ordered MoS<sub>1.5</sub>Te<sub>0.5</sub> (space group Cm), atomically thin sheet, 2 layers / LDA / theoretical lowest direct bandgap: 0.675 eV
Ag2GeS3 (space group Cmc21), (010) surface, 10.6 Å film / HSE06@PBE / theoretical lowest direct bandgap: 2.002 eV; vs expt.: bulk Ag2GeS3 (Cmc21): smallest direct gap = 2.13 eV (powder, UV-vis diffuse reflectance)
BiSbSeTe<sub>2</sub> (space group Pm), atomically thin sheet, 1 layer / rev-vdW-DF2 / theoretical lowest direct bandgap: 0.985 eV
C (space group Fd-3m), (110) surface, 11.4 Å film, hydrogen-capped / HSE06 / theoretical lowest direct bandgap: 2.750 eV; vs expt.: bulk C (diamond, Fd-3m): smallest direct gap = 7.35 eV
BaAg2TiSe4 (space group I222) / PBE (remark: doubtful: the gap is so narrow that the bands may be crossed or inverted) / theoretical lowest direct bandgap: 0.045 eV
In2Ga2PAs3 (space group Cm), (010) surface, 10.3 Å film / PW91 / theoretical lowest direct bandgap: 1.058 eV
WZ indium monophosphide, (10-10) surface plane, 14.5 Å film / HSE03 / theoretical lowest direct bandgap: 1.403 eV; vs expt.: InP (P63mc): band gap = 1.42 eV (nanostructure, 300 K, photoluminescence)
AlGaO<sub>3</sub> (space group R-3), (0001) surface plane, 4.5 Å film / HSE06@PBE / theoretical lowest direct bandgap: 4.395 eV; vs expt.: AlGaO3 (alloy, R-3c): band gap = 6.45 eV (film, XPS energy-loss onset)
GaAl3N4 (space group P3m1), (11-20) surface, 6.3 Å film / PBE+D4 / theoretical lowest direct bandgap: 2.576 eV; vs expt.: Al0.75Ga0.25N (alloy, wurtzite, P63mc): band gap = 5.25 eV (film, 300 K, deep-UV photoluminescence)
magnesium metasilicate (MgSiO<sub>3</sub>) (space group C2/m) / HSE06@PBE / theoretical lowest direct bandgap: 6.586 eV; vs expt.: MgSiO3 (enstatite, Pbca): band gap = 8.8 eV (300 K, normal-incidence specular reflectance)
ordered InP<sub>0.4</sub>As<sub>0.2</sub>Sb<sub>0.4</sub> (space group Cm) / HSE03 / theoretical lowest direct bandgap: 0.275 eV
BaMoS4 (space group I41/a) / HSE06@PBE / theoretical lowest direct bandgap: 2.115 eV
lithium metaaluminate (LiAlO<sub>2</sub>) (space group P4<sub>1</sub>2<sub>1</sub>2), (001) surface plane, 7.9 Å film / HSE06@PBE / theoretical lowest direct bandgap: 5.401 eV
SiGe3 (space group Imm2), (010) surface, 6.5 Å film, hydrogen-capped / HSE06 / theoretical lowest direct bandgap: 1.580 eV
rock-salt magnesium monoxide / HSE06@PBE / theoretical lowest direct bandgap: 6.632 eV; vs expt.: band gap = 7.7 eV (approximate)
LaSO (space group Cmce), (110) surface, 8.0 Å film / HSE06+D3(BJ) / theoretical lowest direct bandgap: 3.013 eV
molybdomenite (lead(II) selenite), atomically thin sheet, 2 layers / PBE0@PBE / theoretical lowest direct bandgap: 5.162 eV; vs expt.: bulk PbSeO3 (P21/m): band gap = 3.17 eV
YAlO<sub>3</sub> (space group P3m1), (11-20) surface plane, 6.6 Å film / LDA / theoretical lowest direct bandgap: 3.267 eV
SnPbO<sub>2</sub> (space group Imma), (110) surface plane, 5.9 Å film / PBE / theoretical lowest direct bandgap: 1.765 eV
sellaite (magnesium difluoride), (001) surface plane, 6.2 Å film / PBE0@PBE / theoretical lowest direct bandgap: 9.141 eV; vs expt.: bulk MgF2 (P42/mnm): optical gap = 11.8 eV (single crystal, approximate one-photon absorption edge)
niobium(III) nitride (NbN) (space group I4<sub>1</sub>md), (110) surface plane, 5.1 Å film / PBE / theoretical lowest direct bandgap: 0.300 eV
PtBa<sub>2</sub>H<sub>6</sub> (space group Cmce), (110) surface plane, 10.9 Å film / AM05 / theoretical lowest direct bandgap: 2.130 eV
WMoS4 (space group Pmmn), sheet, 1 layer / HSEsol / theoretical lowest direct bandgap: 2.390 eV; vs expt.: bulk WMoS4 (alloy, P63/mmc): smallest direct gap = 1.85 eV (photoluminescence)
ordered Sb<sub>2</sub>S<sub>1.5</sub>Se<sub>1.5</sub> (space group Pmn2<sub>1</sub>), atomically thin sheet, 1 layer / PBE0@PBE / theoretical lowest direct bandgap: 2.511 eV; vs expt.: Sb2S1.5Se1.5 (alloy, Pnma): band gap = 1.33 eV (nanostructure, optical absorption)
GeSi<sub>3</sub>C (space group Cm), (010) surface plane, 3.5 Å film / PBEsol / theoretical lowest direct bandgap: 1.336 eV
In2O3 (space group C2/m), (100) surface, 5.8 Å film / r²SCAN / theoretical lowest direct bandgap: 1.244 eV; vs expt.: bulk In2O3 (Ia-3): band gap = 2.93 eV (single crystal, photoelectron spectroscopy)
HfSSe (space group C2/m), atomically thin sheet, 1 layer / HSE06@PBE / theoretical lowest direct bandgap: 1.761 eV
rock-salt YN (space group Fm-3m), (001) surface, 7.3 Å film / SCAN / theoretical lowest direct bandgap: 0.697 eV; vs expt.: bulk YN (Fm-3m): smallest direct gap = 1.45 eV (powder, optical absorption edge)
beta-bismuth trioxide, (001) surface plane, 5.5 Å film / optB88-vdW / theoretical lowest direct bandgap: 2.563 eV; vs expt.: bulk Bi2O3 (β, tetragonal, P-421c): band gap = 2.58 eV
ordered HgS<sub>0.5</sub>Se<sub>0.5</sub> (space group P3m1), (11-20) surface plane, 8.5 Å film / SCAN / theoretical lowest direct bandgap: 1.048 eV
AlGa<sub>2</sub>SbAs<sub>2</sub> (space group P3m1), (11-20) surface plane, 8.2 Å film / PBEsol / theoretical lowest direct bandgap: 1.197 eV
Na3AlGeSe (space group Ima2), (010) surface, 6.9 Å film / PBEsol+D3(BJ) / theoretical lowest direct bandgap: 0.917 eV